BaMnAgSb2 [I-4m2]; DFT (PBE); volume: 27.7 Å^3/atom
CaSiO2(OH)2 [#108]; r2SCAN+rVV10; volume: 10.3 Å^3/atom; vs experiment: CaSiO2(OH)2 (Fdd2): volume 10.29 Å³/atom (diffraction)
La3W2N7 [#42]; r2SCANh; volume: 13.9 Å^3/atom
Ir2CuSn4P [#121]; r2SCAN meta-GGA; volume: 25.8 Å^3/atom
BeGaReO6 [#4]; r2SCAN meta-GGA; volume: 13.8 Å^3/atom
T2-MgAl2C2 [#164]; r2SCAN meta-GGA; volume: 11.4 Å^3/atom; vs experiment: volume 11.49 Å³/atom (298 K, diffraction)
NbBe4B [#187]; r2SCAN meta-GGA; volume: 8.9 Å^3/atom
Ce2MnN3 [#71]; r2SCAN meta-GGA; volume: 13.7 Å^3/atom; vs experiment: volume 13.41 Å³/atom (diffraction)
Nb7O11 [#115]; r2SCAN meta-GGA; volume: 12.1 Å^3/atom
RbLi2Br3 [#36]; r2SCAN+rVV10; volume: 30.3 Å^3/atom
Cs2P2Se6 [#71]; r2SCAN+rVV10; volume: 32.2 Å^3/atom
AgCa2F7 [#2]; r2SCAN meta-GGA; volume: 14.1 Å^3/atom
BaMnBiH [#166]; r2SCAN+rVV10; volume: 27.7 Å^3/atom
V6NiGa [#200]; r2SCAN+rVV10; volume: 12.8 Å^3/atom
Cs2AgSnBr6 [Fm-3m]; r2SCAN+rVV10; volume: 33.6 Å^3/atom
K3BeH5 [#186]; r2SCAN+rVV10; volume: 15.8 Å^3/atom
K2ZrF6 [#225]; HSE06 hybrid DFT; volume: 18.5 Å^3/atom; vs experiment: K2ZrF6 (Cmcm): volume 14.46 Å³/atom (diffraction)
Na2FeO4 [#63]; r2SCANh; volume: 13.3 Å^3/atom
V4Al [#71]; r2SCAN meta-GGA; volume: 14.1 Å^3/atom
MnNiBe2 [#225]; r2SCAN meta-GGA; volume: 9.6 Å^3/atom
Nb7Cu6 [#166]; r2SCAN meta-GGA; volume: 15.0 Å^3/atom
Ca3Pu2Pb3 [#193]; r2SCAN+rVV10; volume: 31.4 Å^3/atom
Cr2Te3 [P-31c]; r2SCAN meta-GGA; volume: 25.7 Å^3/atom; vs experiment: volume 24.27 Å³/atom (diffraction)
Zr3Cu4Si4 [#71]; DFT (PBE); volume: 15.1 Å^3/atom